Calculated properties

1. NbRu2Al (P4/mmm): SevenNet-0 (machine-learned potential) (remark: without LO-TO splitting) highest-frequency Γ mode without LO–TO splitting 312 cm⁻¹
2. Cr3Sn (Pm-3n): DFT (PBEsol) E_form 0.22 eV per atom
3. O3-NaScO2 (R-3m): PET-OMat-S (machine-learned potential) V/N 12.0 Å³ per atom [expt.: volume = 11.77 Å³/atom (diffraction)]
4. ZrTaAl2 (P4/mmm): DFT (PBEsol) theoretical density 7.755 g cm⁻³, average nearest-neighbor distance 2.871 angstrom, cell length a 2.889 angstrom, lattice parameter c 8.365 angstrom, ⟨d⟩ from the Zr site to its 12 NNs 2.952 angstrom
5. ZrTe (P-6m2), -1.2% strain applied along the [0001] axis: r²SCAN+SOC (remark: doubtful) density of states N(E) averaged over approximately E_F ± 0.2 eV 0.146 states/eV per atom
6. NiAs-type PtSn, -1.2% isotropic strain within the (0001) plane: DFT (PBE) density of states N(E) averaged over approximately E_F ± 0.2 eV 0.363 states/eV per atom, mean carrier speed at the Fermi energy 9.579 10⁵ m/s, E_strained − E_unstrained 4.387 meV/atom, avg. in-plane stress (+ = tension) -2.855 GPa
7. MoCu (P4/mmm): WC basal-plane ρλ 4.738 10⁻¹⁶ Ω m², c-axis resistivity–mean free path product 12.09 10⁻¹⁶ Ω m²
8. zinc-blende InP, (111) in-plane biaxial strain of +1.5%, no out-of-plane cell relaxation: DFT (PBE) calculated energy gap 0.43 eV [expt.: unstrained InP (F-43m): band gap = 1.35 eV (300 K)]